DFT results

With r2SCAN, we obtain for trigonal HgW₂S₄ (space group P3̄m1) a net magnetic moment of 0.0 μB per atom.
With HSE06, we obtain for orthorhombic Zr₂SnO₅ (space group Pca2₁) a net magnetic moment of 0.0 μB per atom.
Calculations on monoclinic EuBO₃ (space group P2₁/m) with r2SCAN (remark: the magnetic order is undecided) yield a net magnetic moment of 0.0 μB per atom.
With r²SCAN+U, we obtain for rhombohedral Ac₄FeAl₃O₁₂ (space group R3̄m) a net magnetic moment of 0.0 μB per atom.
With r2SCAN, we obtain for LaW2AsO9 (space group C2/c) a net magnetic moment of 0.0 μB per atom.
Measurements on BaRuO3 (3C cubic perovskite, Pm-3m) find a saturation moment per atom of 0.16 μB. With r2SCAN, we obtain for trigonal BaRuO₃ (space group P3) a net magnetic moment of 0.0 μB per atom.
Calculations on tetragonal CaY₄Sb₄Te (space group I4/m) with r2SCAN yield a net magnetic moment of 0.0 μB per atom.
With r²SCAN+rVV10, we obtain for monoclinic Sn(OH)F₃ (space group P2₁/m) a net magnetic moment of 0.0 μB per atom.
Calculations on monoclinic Os₂Si₂TeSe (space group P2₁) with PBEsol yield a net magnetic moment of 0.0 μB per atom.
Experiment gives MnGe (cubic B20 (FeSi type), P213) a saturation moment per atom of 1 μB (ceramic, high-field magnetisation). Calculations on MnGe (space group Pnma) with r2SCAN yield a net magnetic moment of 1.0 μB per atom.
With r²SCAN+rVV10, we obtain for tetragonal Hg₃Zn₃Se₄S₂ (space group P4̄m2) a net magnetic moment of 0.0 μB per atom.
Calculations on KSi18As6 (space group P-31m) with r2SCAN yield a net magnetic moment of 0.0 μB per atom.
Calculations on orthorhombic NbRuB₂ (space group Pnma) with r2SCAN yield a net magnetic moment of 0.0 μB per atom.
With r2SCAN, we obtain for orthorhombic Co₈Ge (space group Pmmn) a net magnetic moment of 1.6 μB per atom.
Calculations on Sr3AlHfTaO9 (space group P3m1) with r2SCAN yield a net magnetic moment of 0.0 μB per atom.
Calculations on rhombohedral Mg₂InTaO₆ (space group R3) with r2SCAN yield a net magnetic moment of 0.0 μB per atom.
Calculations on triclinic K₂LiTi₄Si₈O₂₄ (space group P1̄) with r2SCAN yield a net magnetic moment of 0.0 μB per atom.
With r2SCAN, we obtain for rhombohedral Zr₅Cd₄SnB₈ (space group R3m) a net magnetic moment of 0.0 μB per atom.
Calculations on rhombohedral NaHgAs₇O₁₈ (space group R3m) with r²SCAN+rVV10 yield a net magnetic moment of 0.0 μB per atom.
Calculations on cubic Cu₂O (space group Fd3̄m) with r2SCAN yield a net magnetic moment of 0.0 μB per atom.
Calculations on BiZnReO6 (space group P21212) with r2SCAN yield a net magnetic moment of 0.0 μB per atom.
Calculations on tetragonal Ti₃Cu₄Sn₄ (space group P4̄2m) with r2SCAN yield a net magnetic moment of 0.0 μB per atom.
With r²SCAN+rVV10, we obtain for monoclinic ThHfO₄ (space group P2/c) a net magnetic moment of 0.0 μB per atom.
Calculations on Cs6AlSb3 (space group P63/mmc) with r²SCANh yield a net magnetic moment of 0.0 μB per atom.